First-principles data

We ran HSE06 on PbCd4SeTe4 [I4/mmm] and found that its calculated band gap is 0.00 eV. We ran LDA on BaSr2SnO [P4/mmm] and found that its bulk elastic modulus is 51 GPa. We ran HSE06 on Mg3PI3 [Pm] and found that its calculated minimum direct band gap is 3.242 eV. When Pb3MgSe2Te2 [R3m] (on the lattice of Pb3CdSe2Te2) is calculated with PBEsol, the calculated minimum direct band gap is 0.516 eV. We ran PET-OMAD-S (machine-learned potential) on LaY2NC2 [P-3m1] and found that its atomic volume is 16.5 Å^3/atom. We ran LDA on CoAg2Cu [P4/mmm] and found that its magnetic moment is 0.43 μB/atom. When Ga2NSb [Pmc21] (-1.2% [100] uniaxial strain) is calculated with PBEsol, the atomic volume is 18.5 Å^3/atom. We ran r2SCAN+SOC on PdF4 [I41md] and found that its ΔHf is -1.37 eV/atom. We ran HSE06 on BiRbK2F6 [R3] and found that its calculated minimum direct band gap is 6.257 eV. We ran HLE17 on GaAgSeTe [Cc] and found that its direction-averaged hole mass mh (harmonic mean) is 0.287 m₀. When K3Rb3OTe2 [Fmm2] is calculated with DD-RSH-CAM, the calculated minimum direct band gap is 2.938 eV. We ran OFR2 on α-SrSiO3 [C2/c] ((100) biaxial strain, ε = +0.8%) and found that its calculated band gap is 4.64 eV. When CaBa2GeTe4 [P2/m] (cell parameters taken from Ba2CaSnTe4) is calculated with PBEsol, the calculated band gap is 1.47 eV. We ran rVV10 on C2FNO [P-1] (remark: without LO-TO splitting) and found that its maximum zone-center phonon frequency (no LO-TO splitting) is 2239 cm-1. We ran PBEsol on SnGe4 [Imma] ((100) biaxial strain, ε = +2.4%) and found that its atomic volume is 25.9 Å^3/atom. We ran HISS on GaCoLa2Sb [P4/mmm] and found that its density of states within about 0.2 eV of the Fermi energy is 0.419 states/eV per atom. When InGaAl3N5 [Imm2] is calculated with LDA, the calculated band gap is 2.00 eV. When Pt8Co [I4/mmm] is calculated with PBEsol, the lowest zone-center optical phonon frequency (negative if imaginary) is 92.62 cm-1. When ZnHgMgTe3 [Cm] is calculated with PBEsol, the bulk elastic modulus is 42 GPa. In the lab, unstrained CaO2 (tetragonal, I4/mmm) shows a refractive index of 1.895 (at 589 nm). When CaO2 [Pna21] (-3% (001) biaxial strain, out-of-plane dimension fixed) is calculated with r2SCAN+D3(BJ)-ATM, the lowest zone-center optical phonon frequency (negative if imaginary) is 137.8 cm-1, the relative permittivity εr (electronic contribution, averaged over directions) is 3.299 and the static refractive index n(0) averaged over directions is 1.816. We ran PET-OMat-S (machine-learned potential) on Ag3SbO4 [P-43n] (-1% [110] uniaxial strain) and found that its elastic strain energy is 0.015 meV per atom and its longitudinal stress in uniaxial tension (+) or compression (−) is -0.331 GPa. When CdMgGe2P3As [P1] (uniaxial [010] strain of +4.5%, laterally clamped) is calculated with PBEsol (remark: doubtful), the εs is 15.2. When GaPSSe3 [P1] (+1.5% biaxial strain in the (001) plane) is calculated with HSE06, the calculated band gap is 2.63 eV. Measurements on unstrained SnSe (Fm-3m) find a volume of 27.27 Å³/atom (diffraction). We ran LDA on SnSe [P3m1] ((0001) biaxial strain, ε = -2.4%) (remark: doubtful: it relaxed to a cell whose proportions differ from the given one's by over 8%) and found that its atomic volume is 27.2 Å^3/atom. We ran r2SCAN on Ba2TlSbO6 [I4/m] (at 8 GPa) and found that its calculated band gap is 1.17 eV. When Ga2CuAuSe4 [I-4] (cell parameters taken from AuCuIn2Se4) is calculated with PBEsol, the lowest zone-center optical phonon frequency (negative if imaginary) is 27.14 cm-1. We ran r2SCAN on Au3NbTa [Cmcm] and found that its volumetric mass density is 16.50 g/cm^3, its mean nearest-neighbor separation is 2.874 Å, its unit-cell edge length a is 4.112 Å, its b is 20.61 Å, its cell parameter along the c axis is 4.109 Å and its mean bond length at the Nb site for 12-fold coordination is 2.895 Å. When CaSrTe2 [R-3m] is calculated with LDA (remark: doubtful: it includes the strain energy of another functional's geometry), the total energy with respect to the P4/mmm structure is -16.55 meV per atom. We ran N12 on Al2B4N5P [R3] and found that its direction-averaged hole mass mh (harmonic mean) is 1.208 m₀. When Ru3Zr2Si [R-3m] is calculated with PBEsol, the calculated band gap is 0.00 eV. When ZnBeS2 [Pmc21] is calculated with r2SCAN, the volumetric mass density is 3.406 g/cm^3, the mean nearest-neighbor separation is 2.168 Å, the unit-cell edge length a is 3.600 Å, the b is 6.298 Å, the cell parameter along the c axis is 5.957 Å and the mean distance d_avg of the 4 nearest atoms from the S site is 2.225 Å. When GaIn2NSb2 [P3m1] ((11-20) biaxial strain, ε = +3%) is calculated with HSEsol, the calculated band gap is 0.00 eV.